First-principles data

Cd3SeS2 [Imm2], (100) surface, 6.3 Å film; r2SCAN meta-GGA; electron affinity 3.97 eV
AsIn3Sb2 [Imm2], (010) facet, 6.8 Å thick film; r2SCAN meta-GGA; electron affinity 4.40 eV
orthorhombic GeS [Pnma], 2D sheet, 2 layers thick; rev-vdW-DF2; electron affinity 3.69 eV; vs lab value: GeS (Pnma): electron affinity 4.11 eV (photoemission ionisation energy minus band gap)
ordered Mg0.25Cd0.25Zn0.5S [Cm], (010) facet, 3.9 Å thick film; DFT-LDA; electron affinity 3.60 eV